First-principles data

With r²SCAN, we obtain for the (110) surface plane of tetragonal CdTe$_2$Zn [I$\bar{4}$2d] (11.1 Å slab) a theoretical E$_{gap}$ of 2.02 eV.
With GGA-PBEsol, we obtain for monoclinic sodium hydroxide a cell volume per atom of 10.4 Å³ per atom. Experiment gives NaOH (P21/m) a volume of 10.98 Å³/atom (diffraction).
With PET-OMat-S+D3(BJ) (machine-learned potential), we obtain for monoclinic Mg$_3$Se$_4$Te$_2$Zn$_3$ [Cm] a transverse wave speed c$_T$ in a polycrystalline solid of 1.989 km/s and a Θ$_D$ (elastic) of 223.8 K.
With GGA-PBEsol, we obtain for DyVO4 [I41/amd] a theoretical E$_{gap}$ of 0.00 eV. In experiments on it, the band gap is 3.65 eV (powder, diffuse reflectance).
With GGA-PBE, we obtain for the (110) surface plane of monoclinic Cu$_2$Ni [C2/m] (9.9 Å slab) a surface energy of 1.76 J/m2.
With RPBE, we obtain for the (110) surface of HfZrO4 [I41/a] (3.6 Å film) (remark: doubtful: it includes the strain energy of another functional's geometry) a surface energy of 0.59 J/m2.
With r²SCAN, we obtain for the (100) surface of GaAl2P3 [I-4m2] (5.8 Å film) an electron affinity of 5.13 eV.
With MACE-MPA-0 (machine-learned potential), we obtain for the (010) surface plane of orthorhombic MgO$_2$Zn [Pmc2$_1$] (11.4 Å slab) a surface energy of 0.94 J/m2.
With GGA-PBEsol, we obtain for neutral Vac$_{N}$ (next to 3 Al) in hexagonal Al$_3$N$_8$V$_3$ [P$\bar{6}$] (28 atoms/cell) a mean outward relaxation of the nearest neighbours around the defect of -0.062 Å and a largest displacement of a host atom of 0.088 Å.
Calculations on the (0001) surface plane of rhombohedral GaInO$_3$ [R$\bar{3}$] (18.8 Å slab) with revPBE (remark: doubtful: it includes the strain energy of another functional's geometry) yield a surface energy of 0.90 J/m2.
Calculations on P substituting for S in Pd4S [P-421c] (1 in 8) with GGA-PBEsol yield a density of states N(E) averaged over approximately E$_F$ ± 0.4 eV of 0.568 states/eV per atom.
With BLYP, we obtain for the (010) surface plane of orthorhombic O$_4$TiV [Cmmm] (13.0 Å slab) a total magnetic moment per atom of 0.17 μB/atom.
Calculations on a nanosheet of monoclinic PtSe$_6$SnTi [Cm] (thickness 1 layer) with r²SCAN (remark: doubtful: it includes the strain energy of another functional's geometry) yield an E$_f$ of -0.67 eV per atom.
With GGA-PBEsol, we obtain for the (001) surface plane of monoclinic AsGa$_2$P [C2/m] (13.4 Å slab) an average nearest-neighbor distance of 2.382 Å, a slab thickness between the outermost nuclei of 10.95 Å and a shortest interatomic contact of 2.330 Å.
Calculations on the (10$\bar{1}$0) surface plane of trigonal rubidium hexafluorostannate (Rb$_2$SnF$_6$) [P$\bar{3}$m1] (5.4 Å slab) with HSE06@PBE yield a theoretical direct gap E$_g$,dir of 7.608 eV.
With r²SCAN, we obtain for orthorhombic Ga$_2$La [Imma] an E$_f$ of -0.71 eV per atom. Experimentally, Ga2La (P6/mmm) has a formation enthalpy of -207.6 kJ/mol (298 K, direct synthesis calorimetry).